With GGA-PBEsol, we obtain for tetragonal CsAuCl3 perovskite (+1.6% uniaxial strain parallel to [001]) (remark: without LO-TO splitting) a highest zone-center phonon of 329 cm-1.
Calculations on LaScAl2O6 [#155] with MACE-MPA-0 (machine-learned potential) (remark: without LO-TO splitting) yield a highest zone-center phonon of 737 cm-1.
Calculations on Sr2HfRuO6 [#87] with SevenNet-0 (machine-learned potential) (remark: without LO-TO splitting) yield a highest zone-center phonon of 757 cm-1.
Calculations on cubic CdS [#216] (+0.75% uniaxial strain parallel to [111]) with PET-OMat-S (machine-learned potential) (remark: without LO-TO splitting) yield a highest zone-center phonon of 216 cm-1. As measured, CdS (F-43m) has a highest zone-centre phonon of 246 cm⁻¹ (film, 4.1 nm, 100 K, in situ resonant Raman).
Calculations on wurtzite ZnSe (biaxially strained by +1% in the (0001) plane) with GGA-PBE (remark: without LO-TO splitting) yield a highest zone-center phonon of 202 cm-1. Experiment gives unstrained ZnSe (zinc blende, F-43m) a highest zone-centre phonon of 205 cm⁻¹ (powder, 300 K, Raman scattering).
With PET-OMat-S (machine-learned potential), we obtain for Zn4HfGeSi2N8 [#1] (remark: without LO-TO splitting) a highest zone-center phonon of 841 cm-1.
Calculations on cubic Na2MoO4 with GGA-PBEsol (remark: without LO-TO splitting) yield a highest zone-center phonon of 896 cm-1. In the lab, it shows a highest zone-centre phonon of 888 cm⁻¹ (cubic spinel, powder, 300 K, Raman spectroscopy).
With MACE-MPA-0 (machine-learned potential), we obtain for Ag2Cu3NiSn2 [#6] (remark: without LO-TO splitting) a highest zone-center phonon of 176 cm-1.